First-principles data

| Compound | Space group | System | Functional | Result | experiment |
|---|---|---|---|---|---|
| antiferrodistortive SrTiO₃ | - | neutral O-site vacancy (V_{O}) (4-fold site), 40 atoms per supercell, pure elements as reference | PBEsol | formation energy 5.3 eV | - |
| Zn₃S₂Se | Imm2, orthorhombic | (010) slab, 11.6 Å thin film | Stillinger-Weber (force field) | surface energy 1.1 J/m2 | - |
| InAlO₃ | R3c, rhombohedral | - | RPBE+D3 | mean electron effective mass 0.28 m_e | - |
| Ir5CoAl6 | Cmmm | neutral Al vacancy (next to 6 Al, 1 Co and 7 Ir), 36-atom cell | PBE | mean outward shift of the defect site's first shell of neighbours -0.020 Å; largest shift of a host atom 0.071 Å | - |
| TiSSe | - | two-dimensional crystal | LDA | lattice constant a 3.378 Å; mean distance to the nearest neighbour 2.421 Å; height between the outermost atoms 2.953 Å; mean distance from S to its 3 nearest neighbours 2.366 Å | - |
| zincblende AlN | - | neutral native N interstitial (Nᵢ), 54-site supercell | PBEsol | largest shift of a host atom 0.562 Å | - |
| Ti2PbC | P63/mmc | Mg substituting for Ti, 1 in 16 | MACE-MPA-0 (machine-learned potential) | substitution energy 2.0 eV | - |
| Ta₂O₅ | Cmmm, orthorhombic | (010) slab, 6.6 Å thin film | PBEsol | calculated smallest direct gap 2.597 eV | bulk Ta2O5 (Amm2): band gap = 4.0 eV (powder, diffuse reflectance) |